{"formula": "rhombohedral Al₆Si₅", "sg": "R3̄c, No. 167", "case": "under biaxial strain of -2.4% in the (0001) plane", "xc": "DFT (PBEsol)", "energy difference ΔE with respect to the unstrained lattice [meV per atom]": 10.90, "half-trace of the in-plane stress tensor (compression negative) [GPa]": -3.897}
{"formula": "trigonal WCrSi₂C₄", "sg": "P3m1, No. 156", "case": "cell parameters taken from WMoSi₂C₄", "xc": "rev-vdW-DF2", "net spin moment [Bohr magnetons per atom]": 0.23}
{"formula": "trigonal MgBeAsH", "sg": "P3m1, No. 156", "xc": "SOGGA", "atomic volume [A^3/atom]": 12.6}
{"formula": "trigonal TaTi₂SiC₄", "sg": "P3m1, No. 156", "xc": "DFT-LDA", "remark": "doubtful: it includes the strain energy of another functional's geometry", "formation energy [eV per atom]": -0.06}
{"formula": "orthorhombic InNbO₄", "sg": "Pnc2, No. 30", "case": "+2.4% (001) biaxial strain, out-of-plane dimension fixed", "xc": "r2SCAN+D3(BJ)", "min. optical phonon freq. at Γ (imag. as negative) [cm-1]": 120.0, "relative permittivity εr (electronic contribution, averaged over directions)": 4.878, "static refractive index n(0) averaged over directions": 2.208}
{"formula": "orthorhombic RbCu₂VS₄", "sg": "Ama2, No. 40", "measured": "volume = 22.71 Å³/atom (293 K, diffraction)", "xc": "r2SCAN meta-GGA", "atomic volume [A^3/atom]": 22.9}
{"formula": "Na3VS2Se2", "sg": "Cmm2", "xc": "r2SCAN meta-GGA", "formation energy [eV per atom]": -1.12}
{"formula": "GaN", "case": "+2.4% [112̄0] uniaxial strain", "xc": "Tersoff (force field)", "energy difference ΔE with respect to the unstrained lattice [meV per atom]": 5.303, "longitudinal stress in uniaxial tension (+) or compression (−) [GPa]": 6.285}
{"formula": "orthorhombic ordered GaP₀.₂As₀.₄Sb₀.₄", "sg": "Imm2, No. 44", "xc": "r2SCAN meta-GGA", "ρ [g/cm³]": 5.243, "⟨dNN⟩ [Å]": 2.459, "cell length a [Å]": 4.110, "lattice parameter b [Å]": 20.50, "length of lattice vector c [Å]": 5.811, "avg. NN distance at the Ga site (4 neighbors) [Å]": 2.518}
{"formula": "orthorhombic FeRh", "sg": "Pmma, No. 51", "measured": "FeRh (Pm-3m): ordered moment = 3.3 μB (for Fe, neutron diffraction)", "xc": "WC", "remark": "not the ground state", "density of electronic states g(E) within roughly 0.2 eV on either side of the Fermi level [states/eV per atom]": 1.589, "degree of spin polarisation around EF [%]": 38.63, "largest on-site spin moment [μ_B]": 1.754}
{"formula": "HgO", "sg": "R3m", "measured": "HgO (Pnma): band gap = 2.19 eV (photoconductivity)", "xc": "r2SCAN meta-GGA", "calculated electronic band gap [eV]": 0.00}
{"formula": "rhombohedral ordered Cd₀.₄Hg₀.₄Zn₀.₂S", "sg": "R3m, No. 160", "case": "under biaxial strain of +0.75% in the (0001) plane", "xc": "DFT (PBEsol)", "remark": "without LO-TO splitting", "maximum zone-center phonon frequency (no LO-TO splitting) [cm-1]": 317}
{"formula": "rhombohedral ordered Ga₀.₅Al₀.₅N", "sg": "R3m, No. 160", "case": "under biaxial strain of +2% in the (0001) plane", "xc": "r2SCAN meta-GGA", "remark": "without LO-TO splitting", "maximum zone-center phonon frequency (no LO-TO splitting) [cm-1]": 715}
{"formula": "rhombohedral Al₂CO", "sg": "R3̄m, No. 166", "case": "under 6 GPa", "xc": "HSE06 hybrid DFT", "calculated electronic band gap [eV]": 1.89}
{"formula": "hexagonal Pt₂AsTe", "sg": "P6̄m2, No. 187", "xc": "HSE06 hybrid DFT", "density of electronic states g(E) within roughly 0.2 eV on either side of the Fermi level [states/eV per atom]": 0.504, "average Fermi velocity [10⁵ m/s]": 6.457}
{"formula": "tetragonal ordered Mg₀.₅Hg₀.₅BeTe₂", "sg": "P4̄2m, No. 111", "xc": "DFT-LDA", "hole eff. mass (directional harmonic avg.) [m_e]": 0.209}
{"formula": "orthorhombic FrPdO₂", "sg": "Cmcm, No. 63", "xc": "DFT (PBEsol)", "formation energy [eV per atom]": -0.85}
{"formula": "tetragonal Zr₂Sn", "sg": "I4/mcm, No. 140", "xc": "DFT-LDA", "density of electronic states g(E) within roughly 0.2 eV on either side of the Fermi level [states/eV per atom]": 0.531}
{"formula": "rhombohedral In₄AsBi₃", "sg": "R3m, No. 160", "xc": "rVV10", "remark": "doubtful: it includes the strain energy of another functional's geometry", "formation energy [eV per atom]": 0.03}
{"formula": "rhombohedral GeSe₂", "sg": "R3̄m, No. 166", "xc": "rev-vdW-DF2", "density of electronic states g(E) within roughly 0.2 eV on either side of the Fermi level [states/eV per atom]": 0.575, "average Fermi velocity [10⁵ m/s]": 3.764}
{"formula": "Cs2Ag2HfSe4", "sg": "C222", "xc": "rev-vdW-DF2", "remark": "doubtful", "hole eff. mass (directional harmonic avg.) [m_e]": 1.032}
{"formula": "orthorhombic Ag₃Cl₂At", "sg": "Imm2, No. 44", "xc": "r2SCAN+SOC", "hole eff. mass (directional harmonic avg.) [m_e]": 0.546}
{"formula": "orthorhombic WMoRuCu", "sg": "Pmm2, No. 25", "xc": "DFT (PBEsol)", "min. optical phonon freq. at Γ (imag. as negative) [cm-1]": 91.67, "e-ph coupling constant": 0.707, "conduction-electron mean free path at 300 K [nm]": 3.732}
{"formula": "Hg2Cd4S3Se3", "sg": "P3m1", "xc": "r2SCAN meta-GGA", "electron band mass [m_e]": 0.06}